{"formula": "HgZnSe2", "sg": "Pnma", "xc": "r²SCAN+rVV10", "volume per atom [A^3/atom]": 29.6}
{"formula": "C11H6ClMnO4S", "sg": "P-1", "xc": "r²SCAN+rVV10", "volume per atom [A^3/atom]": 12.3, "lab value": "volume 12.90 Å³/atom (133 K, diffraction)"}
{"formula": "orthorhombic Y5PdIn2", "sg": "Pbam", "xc": "DFT (r2SCAN)", "volume per atom [A^3/atom]": 27.5}
{"formula": "Cs2NaInI4", "sg": "P2/m", "xc": "r²SCAN+rVV10", "volume per atom [A^3/atom]": 46.0}
{"formula": "Zr2Ni3PdIn2", "sg": "P-4m2", "xc": "DFT (r2SCAN)", "volume per atom [A^3/atom]": 16.1}
{"formula": "tetragonal Pd8Al17Si4", "sg": "I41/a", "xc": "DFT (r2SCAN)", "volume per atom [A^3/atom]": 15.3}
{"formula": "tetragonal FeNi5Al4", "sg": "P4/mmm", "xc": "DFT (r2SCAN)", "volume per atom [A^3/atom]": 11.7}
{"formula": "orthorhombic LaNiGe2", "sg": "Cmmm", "xc": "DFT (r2SCAN)", "volume per atom [A^3/atom]": 19.4}
{"formula": "NdCo2P2", "sg": "I4/mmm", "xc": "DFT (r2SCAN)", "volume per atom [A^3/atom]": 14.8}
{"formula": "hexagonal Mg3NiRh2In3", "sg": "P-62m", "xc": "DFT (r2SCAN)", "volume per atom [A^3/atom]": 17.4}
{"formula": "tetragonal Y5CuTe4", "sg": "I4/m", "xc": "r²SCAN+rVV10", "volume per atom [A^3/atom]": 28.0}
{"formula": "monoclinic Zr2GaSi", "sg": "P21/m", "xc": "DFT (r2SCAN)", "volume per atom [A^3/atom]": 18.4}
{"formula": "TcHICl6", "sg": "P1", "xc": "r²SCAN+rVV10", "volume per atom [A^3/atom]": 27.6}
{"formula": "monoclinic TiSeO3F2", "sg": "P21/c", "xc": "r²SCAN+rVV10", "volume per atom [A^3/atom]": 13.7}
{"formula": "tetragonal Mg4PtAu3", "sg": "P4/mmm", "xc": "DFT (r2SCAN)", "volume per atom [A^3/atom]": 17.0}
{"formula": "tetragonal ZrCuSi2", "sg": "I4/mmm", "xc": "DFT (r2SCAN)", "volume per atom [A^3/atom]": 15.5}
{"formula": "RbCrP2Se2S5", "sg": "C2", "xc": "r²SCAN+rVV10", "volume per atom [A^3/atom]": 25.0}
{"formula": "monoclinic Sr3Sc2HfAs6", "sg": "C2/m", "xc": "r²SCAN+rVV10", "volume per atom [A^3/atom]": 24.8}
{"formula": "Ni5Pt", "sg": "C2/m", "xc": "DFT (r2SCAN)", "volume per atom [A^3/atom]": 11.5}
{"formula": "hexagonal Y3NiIn2Ga3", "sg": "P-62m", "xc": "DFT (r2SCAN)", "volume per atom [A^3/atom]": 21.2}
{"formula": "monoclinic MgSbF5", "sg": "P21/c", "xc": "DFT (r2SCAN)", "volume per atom [A^3/atom]": 13.7}
{"formula": "monoclinic Y2Ni2Cu", "sg": "C2/c", "xc": "DFT (r2SCAN)", "volume per atom [A^3/atom]": 17.8}
{"formula": "orthorhombic Ag3Cl2F", "sg": "Cmc21", "xc": "DFT (r2SCAN)", "volume per atom [A^3/atom]": 19.6}
{"formula": "orthorhombic Ca3Al2Ge2", "sg": "Immm", "xc": "DFT (r2SCAN)", "volume per atom [A^3/atom]": 24.8}